{"compound": "nickel sulfarsenide", "space_group": "#29", "expt.": "NiAsS (P213): volume = 15.28 Å³/atom (diffraction)", "method": "DFT (PBEsol)", "cell volume per atom [A^3/atom]": 15}